DFT results

Formula & Space group & System & Theory & Remark & Result & experimental value \\
\hline
MgGaAlSe4 & I-4 & at 1 GPa & PBEsol & - & electron band mass 0.20 mₑ & - \\
Zn$_2$HgCdSe$_4$ & P3m1, no. 156 & - & PBE & - & atomic volume 26.9 A^3/atom & - \\
AgNaAs & P6$_3$/mmc, no. 194 & - & SCAN & - & calculated electronic band gap 0.00 eV & - \\
Na$_7$KB$_4$O$_{10}$ & P1, no. 1 & - & HSE06@PBE & - & calculated electronic band gap 5.36 eV & - \\
MoW$_2$S$_3$Se$_3$ & - & sheet, uniaxial strain of +3.6% in the sheet plane, transverse to the shortest primitive vector & PBEsol & - & E$_{strain}$ 14.04 meV/atom; uniaxial stress (tension positive) 4.200 N/m & - \\
HfGeSi$_4$N$_8$ & R3m, no. 160 & - & LDA & - & length of lattice vector a 5.656 Å; cell parameter along the c axis 14.06 Å; density ρ 6.083 g/cm3; average nearest-neighbor distance 1.852 Å & - \\
cadmium diarsenide & I4$_1$22, no. 98 & under biaxial strain of -1% in the (001) plane & PBEsol & - & E$_{strain}$ 1.075 meV/atom; ⟨σ$_∥$⟩ (tension positive) -0.596 GPa & - \\
K2Te3 & Pnma & +0.75% biaxial strain in the (001) plane & PBEsol & - & E$_{strain}$ 0.135 meV/atom; ⟨σ$_∥$⟩ (tension positive) 0.218 GPa & - \\
VTi$_2$AlO$_8$ & I$\bar{4}$, no. 82 & - & PBE & - & heat of formation -2.67 eV/atom & - \\
Fe$_4$SeTe$_3$ & P4mm, no. 99 & -4.5% axial strain in the [100] direction & PBE+D3(BJ) & - & net magnetic moment μ 1.00 μB/atom & - \\
Cu$_2$PdO$_4$ & I4$_1$/a, no. 88 & - & PET-MAD-S 1.6 (machine-learned potential) & - & B$_0$ 140 GPa & - \\
MgCuPCl & Pmm2 & - & PW91 & - & electronic DOS in a window of about ±0.2 eV centered on the Fermi energy 0.253 states/eV per atom; mean Fermi speed 4.630 10⁵ m/s & - \\
Pb2ZrTiO6 & P4mm & - & MACE-MPA-0 (machine-learned potential) & - & atomic volume 14.7 A^3/atom & - \\
AlScYN$_3$ & P3m1, no. 156 & - & PBEsol & - & min. optical phonon freq. at Γ (imag. as negative) 146.6 cm-1 & - \\
TiSi & Cmmm & +2% uniaxial strain along [001] & PBEsol & - & maximum first-shell bond length around titanium 2.821 Å; average lateral strain -0.704 % & - \\
vanadium carbide & P$\bar{6}$m2, no. 187 & - & PBEsol & - & density ρ 5.741 g/cm3; average nearest-neighbor distance 2.098 Å; length of lattice vector a 2.812 Å; cell parameter along the c axis 2.659 Å; average distance from the V site to its 6 nearest neighbors 2.098 Å & VC (NaCl type, Fm-3m): density 5.81 g/cm³ (theoretical (from lattice)) \\
sinoite (disilicon dinitride oxide) & - & under biaxial strain of -2% in the (010) plane & PET-OMat-S (machine-learned potential) & - & E$_{strain}$ 10.19 meV/atom; ⟨σ$_∥$⟩ (tension positive) -6.585 GPa & - \\
Sb$_2$OTe$_2$ & - & sheet, ε$_{biax}$ = -0.75% in plane & HSE06@PBE & - & calculated E$_g$^dir 1.542 eV & - \\
Cu2ZnSnS4 & I-42m & +1.6% biaxial strain in the (100) plane & PBE & - & atomic volume 20.7 A^3/atom & unstrained Cu2ZnSnS4 (I-4): volume 20.02 Å³/atom (293 K, diffraction) \\
Ti2GaAl & Cmmm & -0.75% uniaxial strain along [010] & PET-OMat-S (machine-learned potential) & without LO-TO splitting & highest-frequency Γ mode without LO–TO splitting 326 cm-1 & - \\
zinc-blende gallium phosphide & F$\bar{4}$3m, no. 216 & - & PBE & - & Hill shear modulus 50.77 GPa; Young's modulus (Voigt–Reuss–Hill average) 124.7 GPa; second-order elastic constant C$_{11}$ 124.7 GPa; second-order elastic constant C$_{12}$ 52.47 GPa; second-order elastic constant C$_{44}$ 63.76 GPa & shear modulus 56.5 GPa, Young's modulus 139 GPa (polycrystal, 298 K), C11 141.2 GPa (cubic ZnS structure), C12 62.5 GPa (cubic, single crystal), C44 70.5 GPa (single crystal, 298 K) \\
SnV$_6$Ge & Pm$\bar{3}$, no. 200 & (001) in-plane biaxial strain of +3%, no out-of-plane cell relaxation & SevenNet-0 (machine-learned potential) & - & E$_{strain}$ 25.04 meV/atom; ⟨σ$_∥$⟩ (tension positive) 8.533 GPa & - \\
MnZnOS & P3m1 & -1.5% uniaxial strain along [0001] & PBE & - & net magnetic moment μ 1.25 μB/atom & - \\
Ga5AlPAs5 & P3m1 & +1.5% uniaxial strain along [1-100], other dimensions held & HSE06@PBE & - & calculated electronic band gap 1.06 eV & - \\